DFT results

Ga$_4$P$_3$Sb (100) [I-42m] (11.2 Å film) was studied in DFT-PBEsol, where its specific surface energy equals 1.2 J/m². A sheet of Ga2TeS [P63mc] (4 layers) was studied in HISS+SOC (remark: doubtful), where its IP equals 3.6 eV. Within HSEsol, LaYAgZn (110) [F-43m] (7.7 Å film) is found to have a computed bandgap energy of 0.0 eV. Within DFT-PBEsol, Mg$_6$TiO$_8$ [Fm-3m] is found to have a single-crystal elastic constant C44 of 118.6 GPa and a Hill-averaged Poisson ratio of 0.208. The $\mathrm{Pd_{i}}^{×}$ defect in Cs$_2$PdAuO$_4$ [Amm2] (32-atom cell) was studied in DFT-HSE06, where its density of states within about 0.4 eV of the Fermi energy equals 0.261 states/eV per atom. SrLaGa2 [P21/m] was studied in DFT-PBEsol, where its density of states within about 0.2 eV of the Fermi energy equals 0.710 states/eV per atom, its G$_H$ equals 21.24 GPa, its Hill-averaged Young's modulus equals 53.85 GPa, its Hill-averaged Poisson ratio equals 0.268, its longitudinal wave speed c$_L$ in a polycrystal equals 3.536 km s⁻¹ and its aggregate shear-wave velocity V$_S$ equals 1.992 km s⁻¹. A neutral Cu interstitial in CdZn5S5Se [R3] (24-atom cell) was studied in WC, where its computed largest eigenvalue gap in the neighborhood of the Fermi level equals 1.123 eV and its computed energy separation between the highest filled and lowest empty states equals 0.000 eV. Within SevenNet-0 (machine-learned potential), the (11-20) surface of Mn2Co2SiGe [P-6m2] (6.0 Å film) is found to have a specific surface energy of 1.7 J/m². A vanadium substitutional on titanium (site 4 of 4) in Ti$_4$O$_7$ [P-1] (1 in 16) was studied in DFT-r2SCAN (remark: doubtful: the cells may be in different spin or electronic states, so their differences needn't come from the stated change), where its substitution energy E$_{sub}$ equals 1.1 eV. Within optPBE-vdW, the (11-20) surface of RbMgCrBr6 [P312] (13.3 Å film) is found to have a net spin moment of 0.3 μ_B/atom. Within DFT-PBEsol, Fe$_2$Co$_3$Ni$_2$ [C2/m] is found to have a net spin moment of 1.6 μ_B/atom. Rb$_8$Sn$_4$Te$_{19}$I [Cm] was studied in DFT-r2SCAN, where its computed largest eigenvalue gap in the neighborhood of the Fermi level equals 0.359 eV and its computed energy separation between the highest filled and lowest empty states equals 0.000 eV. Within DFT-r2SCAN, the $\mathrm{v_{Ge}}^{×}$ defect in LaAl$_3$Ge$_2$ [P6$_3$/mmc] (48-atom cell) is found to have a mean outward NN displacement Δr around the defect of -0.319 Å and a maximum change in position of a host atom of 0.666 Å. Within DFT-r2SCAN, MgMnIn$_4$S$_8$ [R3m] is found to have a net spin moment of 0.4 μ_B/atom. La$_3$Cu$_2$Zn (110) [P4/mmm] (7.7 Å film) was studied in vdW-DF3-opt2, where its electron work function equals 3.3 eV. PtSe$_2$ [Pa-3] was studied in DFT-PBEsol, where its Hill-averaged Poisson ratio equals 0.366, its longitudinal wave speed c$_L$ in a polycrystal equals 4.218 km s⁻¹, its aggregate shear-wave velocity V$_S$ equals 1.938 km s⁻¹ and its θ$_D$ from the mean sound velocity equals 242.5 K. Within DFT-r2SCAN, Ca3Mg2In3 [Immm] is found to have a cell volume per atom of 26 A^3/atom. Within HSEsol, the $\mathrm{Ti_{Zr}}$ defect in HfZrO [P2$_1$/c] (1 in 8) is found to have a density of states within about 0.4 eV of the Fermi energy of 0.254 states/eV per atom. Be substituting for Si in BaSi2 [P4332] (12.5% Be) was studied in AM05, where its total spin magnetic moment of the cell equals 0.082 μ_B and its maximum spin magnetic moment on a single atom equals 0.010 μ_B. Within DFT-r2SCAN, the $\mathrm{v_{Zn}}^{×}$ defect (site 3 of 5) in La$_2$Zn$_7$Ga [P-4m2] (30-atom cell, from the pure elements) is found to have a formation energy of 0.9 eV. Within DFT-r2SCAN, TiMnCrO$_6$ [P312] (remark: not the ground state) is found to have a net spin moment of 0.6 μ_B/atom. N substituting for S (3-fold site) in Ba2LaCu5S6 [C2/m] (1 in 12) was studied in DFT-r2SCAN, where its computed largest eigenvalue gap in the neighborhood of the Fermi level equals 0.917 eV and its computed energy separation between the highest filled and lowest empty states equals 0.025 eV. Within DFT-PBEsol, MgCdTe$_2$ (010) [C2/m] (6.3 Å film) is found to have an electron work function of 4.7 eV. Within DFT (LDA), KH$_3$O$_2$ [P2$_1$/c] is found to have a computed largest eigenvalue gap in the neighborhood of the Fermi level of 4.340 eV and a computed energy separation between the highest filled and lowest empty states of 4.340 eV. A sheet of InGa5TeSe5 [Cm] (2 layers) was studied in HSE12s (remark: doubtful), where its IP equals 5.8 eV. Within DFT-r2SCAN, Ag$_2$GaAl$_6$ (100) [C2/m] (4.2 Å film) is found to have a specific surface energy of 1.1 J/m². Within DFT (LDA), MgVO$_3$ [Cmcm] is found to have a maximum spin magnetic moment on a single atom of 1.102 μ_B. W$_3$MoS$_8$ [Pm] was studied in HSE06+D3(BJ), where its computed bandgap energy equals 1.5 eV. In experiments on Mo0.25W0.75S2 (alloy, P63/mmc), the optical gap is 1.9 eV (1 layer, reflectance contrast at room temperature). The (010) surface of Mg6InGa5 [C2/m] (12.9 Å film) was studied in HSEsol, where its computed bandgap energy equals 0.0 eV. Within DFT-HSE06, NbRhPtCu (100) [I-4m2] (5.9 Å film) is found to have a computed bandgap energy of 0.0 eV. Ti$_9$Zn$_3$C$_2$N [P-3m1] was studied in PET-MAD-S 1.6 (machine-learned potential), where its E$_f$ equals -0.7 eV atom⁻¹. Within r²SCAN+SOC, RhCu$_3$ (100) [I4/mmm] (3.7 Å film) is found to have an electron work function of 4.8 eV.